HSE06 gives NaLaRu2O8 (P1) a calculated energy gap of 2.46 eV.
HSE06 gives MgZr2F10 (C2/c) a calculated energy gap of 8.24 eV.
r²SCAN gives hexagonal IrZn<sub>3</sub> (P6<sub>3</sub>/mmc) a calculated energy gap of 0.00 eV.
r²SCAN predicts that NbRuZn4 (F-43m) has a calculated energy gap of 0.00 eV.
r²SCAN predicts that Sc4RuCu2In (R-3m) has a calculated energy gap of 0.00 eV.
HSE06 gives rhombohedral RbIrTe<sub>2</sub> (R-3m) a calculated energy gap of 1.58 eV.
HSE06 predicts that monoclinic Pb<sub>2</sub>(SO<sub>4</sub>)F<sub>2</sub> (C2/c) has a calculated energy gap of 5.05 eV.
HSE06 predicts that triclinic C<sub>30</sub>H<sub>22</sub>F<sub>10</sub>N<sub>2</sub>O<sub>4</sub> (P-1) has a calculated energy gap of 3.55 eV.
GW (G₀W₀@r²SCAN) predicts that trigonal KScMo<sub>2</sub>O<sub>8</sub> (P-3m1) has a calculated energy gap of 6.35 eV.
HSE06 gives orthorhombic FrZnAmTe<sub>3</sub> (Cmcm) a calculated energy gap of 0.37 eV.
r²SCAN gives orthorhombic LiAc<sub>4</sub>RhO<sub>8</sub> (Cmmm) a calculated energy gap of 0.52 eV.
r²SCAN predicts that trigonal Ba<sub>3</sub>Y<sub>2</sub>TcO<sub>9</sub> (P-3m1) has a calculated energy gap of 0.00 eV.
HSE06 gives Cs2CeCl6 (Fm-3m) a calculated energy gap of 3.35 eV.
GW (G₀W₀@r²SCAN) predicts that tetragonal AgMg<sub>2</sub>InSe<sub>4</sub> (I-42m) has a calculated energy gap of 2.63 eV.
HSE06 predicts that monoclinic MgSc<sub>2</sub>I<sub>6</sub> (C2/m) has a calculated energy gap of 0.44 eV.
r²SCAN gives rhombohedral Sc<sub>2</sub>Au<sub>4</sub>ZnAl (R-3m) a calculated energy gap of 0.00 eV.
r²SCAN predicts that orthorhombic BaSr<sub>2</sub>Zn<sub>4</sub> (Immm) has a calculated energy gap of 0.00 eV.
r²SCAN+rVV10 gives monoclinic CsCeAuS<sub>3</sub> (P2<sub>1</sub>/m) a calculated energy gap of 0.75 eV.
HSE06 gives SrAu4Sn (F-43m) a calculated energy gap of 0.00 eV.
r²SCAN+rVV10 gives rhombohedral Cs<sub>4</sub>CdP<sub>2</sub> (R-3m) a calculated energy gap of 0.95 eV.
HSE06 predicts that triclinic TlCeSiS<sub>4</sub> (P-1) has a calculated energy gap of 3.32 eV.
HSE06 gives monoclinic Nb<sub>4</sub>CS<sub>5</sub> (C2/m) a calculated energy gap of 0.00 eV.
HSE06 predicts that RbCdPuS3 (P21/m) has a calculated energy gap of 2.07 eV.
HSE06 predicts that orthorhombic RhSbTe (Pca2<sub>1</sub>) has a calculated energy gap of 0.65 eV.
HSE06 gives Ac2BiIrO8 (P-1) a calculated energy gap of 2.20 eV.
HSE06 gives orthorhombic RbCuCdS<sub>2</sub> (Cmme) a calculated energy gap of 3.07 eV.
HSE06 gives monoclinic Y<sub>6</sub>RhTe<sub>5</sub> (C2/m) a calculated energy gap of 0.00 eV.
HSE06 gives monoclinic NaFeP<sub>2</sub>O<sub>6</sub>F<sub>2</sub> (P2<sub>1</sub>/c) a calculated energy gap of 4.08 eV.
HSE06 predicts that monoclinic FrCu<sub>2</sub>Cl<sub>6</sub> (C2/m) has a calculated energy gap of 0.63 eV.
HSE06 predicts that monoclinic SrGe<sub>5</sub>Br<sub>12</sub> (C2/m) has a calculated energy gap of 2.94 eV.
HSE06 predicts that monoclinic LaY<sub>7</sub>O<sub>12</sub> (C2/c) has a calculated energy gap of 5.57 eV.
HSE06 predicts that orthorhombic MoP<sub>2</sub> (Cmc2<sub>1</sub>) has a calculated energy gap of 0.00 eV. In the lab, it shows a band gap of 0 eV (orthorhombic Cmc21, metallic, no gap).